Computed values

## CoNi3Cu2Sn2 intermetallic [Pm, #6], (010)-plane biaxial strain: +0.8%
MACE-MPA-0 (machine-learned potential) results
E_strained − E_unstrained: 1.238 meV/atom
avg. in-plane stress (+ = tension): 1.820 GPa

## LaPO4 [I41/amd]
HSE06@PBE results
calculated VBM–CBM gap: 7.87 eV
measured: LaPO4 (P21/c): optical gap = 8.0 eV (host exciton creation energy near 10 K)

## rubidium lanthanum fluoride RbLaF4 [R-3m, #166]
GW (G₀W₀@PBE) results
remark: doubtful
calculated VBM–CBM gap: 13.69 eV

## Hg2Zn2SeSTe2 [P3m1, #156], uniaxially strained by +1.5% along [0001]
GGA-PBEsol results
calculated VBM–CBM gap: 0.00 eV

## chalcopyrite CuInTe2, (110)-plane biaxial strain: +0.75%
GGA-PBE results
E_strained − E_unstrained: 0.804 meV/atom
avg. in-plane stress (+ = tension): 0.586 GPa

## RhPd [P4/mmm], -3.6% uniaxial strain along [110]
GGA-PBE results
mean atomic volume: 14.7 Å^3/atom

## Sn2CGe [P-4m2, #115]
GGA-PBEsol results
mean atomic volume: 21.7 Å^3/atom

## rock-salt ScSb [Fm-3m, #225]
revPBE results
C44: 22.99 GPa
ν_VRH: 0.270
polycrystalline P-wave velocity: 4.518 km/s
v_t (polycrystal): 2.534 km/s
θ_D from elastic constants: 283.6 K

## Li7Mn4RhO12 [C2]
r²SCAN results
mean Rh-site bond distance (CN = 6): 2.053 Å

## MnFeNi2 [Pmmm], -3.6% uniaxial strain along [001]
GGA-PBE results
mean atomic volume: 11.6 Å^3/atom

## VW4Si10 [I4/mmm], +2% biaxial strain in the (100) plane, other dimensions held
GGA-PBE results
nearest-neighbor distance averaged over all atoms: 2.626 Å
d_min(Si–first shell): 2.537 Å
d_max from Si to its first coordination shell: 2.734 Å

## strontium titanium lead oxide Sr2TiPbO6 [I4/m, #87]
MACE-MPA-0 (machine-learned potential) results
remark: without LO-TO splitting
highest Γ-point phonon frequency: 704 cm⁻¹

## antiperovskite Ca3PbO [Pm-3m, #221], pressure: 2 GPa
HSE03 results
calculated direct gap E_g,dir: 0.186 eV

## rhombohedral BaTiO3, uniaxially strained by +1% along [0001]
GGA-PBE results
avg. transverse strain ε_T: -0.079 %

## ordered In0.5Al0.5Sb [P-4m2, #115], (110)-plane biaxial strain: +1%
GGA-PBEsol results
strain perpendicular to the (110) plane: -1.049 %

## TiNbCo4 intermetallic [F-43m, #216]
MACE-MPA-0 (machine-learned potential) results
G_Hill: 66.99 GPa
aggregate Young's modulus Y (VRH): 181.1 GPa
C11: 278.5 GPa
C12: 165.1 GPa
C44: 74.90 GPa

## TaSiC2 [R3m, #160]
GGA-PBEsol results
formation energy: 0.09 eV atom⁻¹

## TaTi2C2Si [P3m1, #156]
MACE-MPA-0 (machine-learned potential) results
formation energy: -0.80 eV atom⁻¹

## MgVGeO5 [P-1, #2]
r²SCAN results
maximum local spin moment: 1.020 Bohr magnetons

## B3 BeTe
SevenNet-0 (machine-learned potential) results
polycrystalline P-wave velocity: 3.986 km/s
v_t (polycrystal): 1.813 km/s
θ_D from elastic constants: 214.7 K

## ordered Sn0.5Ge0.5 [R3m, #160], (0001)-plane biaxial strain: -1.6%
MACE-MPA-0 (machine-learned potential) results
mean atomic volume: 28.6 Å^3/atom

## Ca8MnGe2O14 [Imm2, #44]
PBE+U results
formation energy: -2.95 eV atom⁻¹

## lithium palladium oxide Li2PdO2 [Immm, #71], uniaxially strained by -1.5% along [010]
GGA-PBEsol results
d_max from Li to its first coordination shell: 2.045 Å
avg. transverse strain ε_T: 0.295 %

## MoCo intermetallic [P4/mmm, #123]
RPBE results
magnetic moment per atom: 0.69 Bohr magnetons per atom